Measurements on Bi12SiO20 (I23) find a = 10.1 Å (cubic, single crystal). According to hybrid DFT (HSE06), sillenite Bi12SiO20 has a lattice constant a of 10.168 Å. Experiment gives V5Si3 (I4/mcm) a = 9.41, c = 4.747 Å (W5Si3 type). According to BLYP, tetragonal V5Si3 (space group I4/mcm, tetragonal) has a lattice constant a of 9.502 Å and a lattice constant c of 4.796 Å. Experiment gives Bi2Te3 (R-3m) a = 4.376, c = 30.39 Å (trigonal). At the vdW-DF-cx level, rhombohedral Bi2Te3 shows a lattice constant a of 4.386 Å and a lattice constant c of 30.832 Å. Measurements on FeBr2 (P-3m1) find a = 3.776 Å (CdI2-type). According to BEEF-vdW, trigonal FeBr2 (space group P-3m1, trigonal) has a lattice constant a of 3.795 Å and a lattice constant c of 6.580 Å. Measurements on Sn3HgCs2S8 (P212121) find a = 7.667, b = 12.341, c = 17.901 Å (293 K, diffraction, on the paper's own axes). According to optB88-vdW, orthorhombic Sn3HgCs2S8 (space group P212121, orthorhombic) has a lattice constant a of 7.720 Å, a lattice constant b of 12.230 Å and a lattice constant c of 18.148 Å. In experiments on LaAlO3 (R-3c), a = 3.793 Å (perovskite, pseudocubic perovskite cell). According to rVV10, rhombohedral LaAlO3 (space group R-3c) has a lattice constant a of 5.435 Å and a lattice constant c of 13.255 Å. Experimentally, Ni2ZrSn (Fm-3m) has a = 6.276 Å (diffraction). At the DFT-LDA level, Ni2ZrSn (space group Fm-3m) shows a lattice constant a of 6.170 Å. In the lab, HfB2 (P6/mmm) shows a = 3.141 Å (hexagonal). According to BLYP, hexagonal HfB2 has a lattice constant a of 3.158 Å and a lattice constant c of 3.554 Å. When Y5Si3 (P63/mcm) is measured, a = 8.409, c = 6.342 Å (polycrystal, powder X-ray diffraction). According to B3LYP, Y5Si3 (space group P63/mcm) has a lattice constant a of 8.489 Å and a lattice constant c of 6.474 Å. As measured, Gd (P63/mmc) has a = 3.63, c = 5.78 Å (cph). At the HSEsol level, hcp Gd (space group P63/mmc, hexagonal) shows a lattice constant a of 3.624 Å and a lattice constant c of 5.852 Å. In experiments on NiCeC2 (Amm2), a = 3.875, b = 4.548, c = 6.16 Å (orthorhombic NiCeC2-type, 300 K, Amm2 setting, powder XRD, on the paper's own axes). At the hybrid DFT (HSE06) level, orthorhombic NiCeC2 (space group Amm2, orthorhombic) shows a lattice constant a of 3.879 Å, a lattice constant b of 4.524 Å and a lattice constant c of 6.107 Å. As measured, Li2SiO3 (Cmc21) has a = 9.394, b = 5.404, c = 4.649 Å (298 K, diffraction, on the paper's own axes). At the HSEsol level, Li2SiO3 (space group Cmc21) shows a lattice constant a of 9.310 Å, a lattice constant b of 5.336 Å and a lattice constant c of 4.628 Å. According to AM05, monoclinic CeTl2P2S7 (space group P21/c, monoclinic) (remark: it relaxed far from the starting structure) has a lattice constant a of 9.865 Å, a lattice constant b of 6.694 Å, a lattice constant c of 20.781 Å and a cell angle β of 110.59 degrees. As measured, EuKPSe4 (P21/m) has a = 6.847, b = 6.952, c = 9.044 Å (crystal structure refinement, on the paper's own axes). At the DFT (PBEsol) level, monoclinic EuKPSe4 (space group P21/m, monoclinic) shows a lattice constant a of 6.695 Å, a lattice constant b of 6.817 Å, a lattice constant c of 9.066 Å and a cell angle β of 108.05 degrees. In experiments on Bi2Ca (Cmcm), a = 4.697, b = 17.069, c = 4.613 Å (diffraction, on the paper's own axes). According to B3LYP, orthorhombic Bi2Ca (space group Cmcm, orthorhombic) has a lattice constant a of 4.846 Å, a lattice constant b of 18.136 Å and a lattice constant c of 4.521 Å. Experiment gives Ag2Gd (I4/mmm) a = 3.728, c = 9.296 Å (MoSi2 type, X-ray diffraction). According to DFT (PBE), tetragonal Ag2Gd (space group I4/mmm, tetragonal) has a lattice constant a of 3.781 Å and a lattice constant c of 9.396 Å. In the lab, RbOs2O6 (Fd-3m) shows a = 10.114 Å (β-pyrochlore). According to BLYP, RbOs2O6 (space group Fd-3m) has a lattice constant a of 10.309 Å. Experimentally, Ag8SiS6 (Pna21) has a = 15.058, b = 7.436, c = 10.541 Å (298 K, powder XRD, on the paper's own axes). According to RPBE, argyrodite-type Ag8SiS6 (space group Pna21, orthorhombic) (remark: it relaxed far from the starting structure) has a lattice constant a of 15.417 Å, a lattice constant b of 7.794 Å and a lattice constant c of 10.970 Å. When PdH (Fm-3m) is measured, a = 4.09 Å (powder, 77 K). At the r2SCANh level, β-PdH shows a lattice constant a of 4.091 Å. In experiments on BiNaO3 (R-3), a = 5.56, c = 16.02 Å (diffraction). At the rVV10 level, ilmenite BiNaO3 (space group R-3, rhombohedral) shows a lattice constant a of 5.699 Å and a lattice constant c of 15.830 Å. In experiments on NaH (Fm-3m), a = 4.89 Å (rock salt). According to HSEsol, NaH (space group Fm-3m) has a lattice constant a of 4.778 Å. When Fe2BP3O12 (P63/m) is measured, a = 8.035, c = 7.416 Å (hexagonal, single crystal). According to optB88-vdW, Fe2BP3O12 (space group P63/m) has a lattice constant a of 8.038 Å and a lattice constant c of 7.470 Å. As measured, DyNiSb (F-43m) has a = 6.298 Å (MgAgAs type (half-Heusler)). At the DFT (r2SCAN) level, DyNiSb (space group F-43m) shows a lattice constant a of 6.308 Å. Experiment gives MgSiO3 (R-3) a = 4.729, c = 13.561 Å (single crystal, single-crystal X-ray diffraction). At the SCAN level, akimotoite (MgSiO3) shows a lattice constant a of 4.722 Å and a lattice constant c of 13.510 Å. Measurements on ZnCs2Ge3Se8 (P212121) find a = 7.576, b = 12.619, c = 17.654 Å (293 K, diffraction, on the paper's own axes). According to RPBE, orthorhombic ZnCs2Ge3Se8 (space group P212121, orthorhombic) (remark: it relaxed far from the starting structure) has a lattice constant a of 7.889 Å, a lattice constant b of 14.972 Å and a lattice constant c of 18.385 Å. Experimentally, Ta3N5 (Cmcm) has a = 3.886, b = 10.212, c = 10.262 Å (diffraction, on the paper's own axes). At the optB86b-vdW level, orthorhombic Ta3N5 shows a lattice constant a of 3.891 Å, a lattice constant b of 10.271 Å and a lattice constant c of 10.291 Å. Experiment gives ZrW2O8 (P213) a = 9.154 Å (cubic). According to hybrid DFT (HSE06), ZrW2O8 (space group P213) has a lattice constant a of 9.188 Å. At the DFT (r2SCAN) level, monoclinic ZnLiPO4 (space group Cc, monoclinic) shows a lattice constant a of 17.239 Å, a lattice constant b of 9.734 Å, a lattice constant c of 17.083 Å and a cell angle β of 111.02 degrees. In the lab, Ga3Rh (P42/mnm) shows a = 6.481, c = 6.527 Å (powder XRD). According to DFT (PBE), tetragonal Ga3Rh (space group P42/mnm, tetragonal) has a lattice constant a of 6.548 Å and a lattice constant c of 6.675 Å. Experimentally, ScAg (Pm-3m) has a = 3.412 Å (CsCl type, 298 K). At the MS2 level, B2 ScAg (space group Pm-3m) shows a lattice constant a of 3.404 Å. Experimentally, NaAl11O17 (P63/mmc) has a = 5.594, c = 22.53 Å (β alumina, nonstoichiometric, 29% excess soda). At the DFT (r2SCAN) level, NaAl11O17 (space group P63/mmc) shows a lattice constant a of 5.592 Å and a lattice constant c of 22.574 Å. When Dy2Ba3P4S16 (Pbcn) is measured, a = 19.112, b = 10.265, c = 12.602 Å (293 K, diffraction, on the paper's own axes). At the BEEF-vdW level, orthorhombic Dy2Ba3P4S16 (space group Pbcn, orthorhombic) shows a lattice constant a of 19.504 Å, a lattice constant b of 10.456 Å and a lattice constant c of 12.837 Å.